Calculated properties

tetragonal ordered Hf₀.₅Ti₂.₅Fe₂Cu [I4/mmm, No. 139] by DFT-PBEsol => cell volume per atom 13.4 Å3/atom
trigonal In₂AlP₂As [P3m1, No. 156], +1.6% biaxial strain in the (0001) plane by DFT-PBEsol => electron band mass 0.06 mₑ
hexagonal Sc₃CoIn [P6₃/mmc, No. 194], -2.4% uniaxial strain along [1-100] by MACE-MPA-0 (machine-learned potential) => cell volume per atom 20.7 Å3/atom
trigonal Cs₂NiTeO₆ [P3̄m1, No. 164] by PET-MAD-S 1.6 (machine-learned potential) => cell volume per atom 18.2 Å3/atom
Cu3Au-type Ni₃Sn by OFR2 (remark: doubtful: the average over energy may be far from the value at the Fermi level itself, and can even change the other way) => DOS within ~0.2 eV of EF 0.685 states/eV per atom
monoclinic VTe₃ [P2₁/m, No. 11] by r2SCAN+rVV10 => DOS within ~0.2 eV of EF 0.501 states/eV per atom, spin polarization ratio near the Fermi energy 28.37 %, maximum spin magnetic moment on a single atom 1.198 μB
tetragonal Nb₄In₃ [I4/mmm, No. 139] by DFT-r2SCAN => calculated density 8.543 g/cm3, avg. NN distance rNN 2.865 Å, cell length a 3.545 Å, unit-cell parameter c 22.15 Å, average of the 10 shortest interatomic distances from the In site 3.053 Å
tetragonal Hf₂Ti₂BiSb [I4mm, No. 107] by DFT-PBEsol => DOS within ~0.2 eV of EF 0.610 states/eV per atom
orthorhombic CaAg₂AlSe₄ [I222, No. 23], on the lattice of BaAg2AlSe4 by DFT-PBEsol => calculated bandgap 0.00 eV
trigonal Ta₂MoO₆ [P3̄1m, No. 162] by MACE-MPA-0 (machine-learned potential) => bulk modulus B 171 GPa
LaPtPb2Si [I4mm] by HISS => cell volume per atom 24.3 Å3/atom
C15 ZrCo₂ [Fd3̄m, No. 227] by BLYP (remark: doubtful: it includes the strain energy of another functional's geometry) => formation enthalpy -0.30 eV per atom [experiment: formation enthalpy = -107 kJ/mol (298 K, direct synthesis calorimetry)]